Computed values

formula; symmetry; system; experimental value; method; remark; result
rhombohedral Pb2STe; R-3m; +1% uniaxial strain parallel to [11-20]; -; DFT-PBEsol; -; volume 29.3 Å³ per atom
tetragonal As4CZr4; I4/mmm; -; -; DFT-PBE; -; volume 26.7 Å³ per atom
MgZnIn4O8; F-43m; at 6 GPa; -; HSE06@PBE; -; computed smallest direct gap 3.202 eV
orthorhombic HgSnTe3Zn; Imm2; -; -; PET-OMat-S (machine-learned potential); -; formation energy -0.20 eV per atom
PbNb2O6; R3; +1% biaxial strain in the (0001) plane; unstrained PbNb2O6 (R3m): volume 13.62 Å³/atom (diffraction); PET-OMAD-S (machine-learned potential); -; volume 13.8 Å³ per atom
cubic Hf3O8Sn; P-43m; -; -; MS2; -; computed smallest direct gap 4.356 eV
monoclinic O4SiZr; P2/c; -; -; HSE06@PBE; -; computed smallest direct gap 5.848 eV
monoclinic GaInO3; C2/m; -; -; mBJ; doubtful; hole mass (harmonic mean over directions) 2.518 m_e
w-BN; P63mc; -; BN (hexagonal (layered), P63/mmc): smallest direct gap 6.42 eV (film, 300 K, photocurrent excitation spectroscopy); DFT-PBE; -; computed smallest direct gap 8.194 eV
AlBP2; P-3m1; at 0.5 GPa; -; DFT (LDA); -; computed band gap 0.00 eV
LaAgTa2O7; I-4m2; -3% uniaxial strain along [110]; -; DFT-PBEsol; -; volume 14.4 Å³ per atom
monoclinic CdMgO4Sn2; Pm; -; -; PBE+D3(BJ); -; computed band gap 0.55 eV
AlAs; -; [110]–[001] shear strain: +6.75%; -; DFT (r2SCAN); -; "energy relative to the unstrained cell 19.02 meV/atom; shear stress 3.955 GPa"
TiSnSe4; -; sheet; -; DFT-PBE; -; work function 5.67 eV
orthorhombic CaYb; Pmmn; -1.5% uniaxial strain parallel to [100]; -; PET-OMat-S (machine-learned potential); doubtful: it relaxed to a cell whose proportions differ from the given one's by over 8%; volume 34.8 Å³ per atom
In6PAs5; Pm; -; -; hybrid DFT (HSE06); -; computed band gap 0.53 eV
monoclinic Ge2NiPd3Si2; Pm; -; -; DFT-PBE; -; volume 15.2 Å³ per atom
hexagonal CoRu; P63/mmc; -; -; DFT (LDA); -; "density of states within about 0.2 eV of the Fermi level 1.481 states/eV per atom; spin polarisation near the Fermi level -12.44 %; largest spin moment on one atom 1.084 μB"
B2 MgLi; Pm-3m; -; -; DFT (r2SCAN); -; "density of states within about 0.2 eV of the Fermi level 0.384 states/eV per atom; mean Fermi velocity 9.622 10⁵ m/s"
tetragonal AlNi6Pd; P4/mmm; +1.6% biaxial strain parallel to (001); -; EAM (force field); -; volume 12.2 Å³ per atom
orthorhombic MoSi6W2; C222; -; -; hybrid DFT (HSE06); -; computed band gap 0.33 eV
ZrNiSi2; Pmm2; -; -; DFT-PBEsol; -; formation energy -0.57 eV per atom
tetragonal Cd2SeTe; P-4m2; -1.5% biaxial strain parallel to (001); -; PBEsol+D3(BJ); -; lowest optical phonon at the zone centre (negative if imaginary) 25.36 cm⁻¹
trigonal Al2N3Sc; P3m1; +4.5% uniaxial strain parallel to [1-100]; -; AM05; -; electron effective mass 0.77 electron masses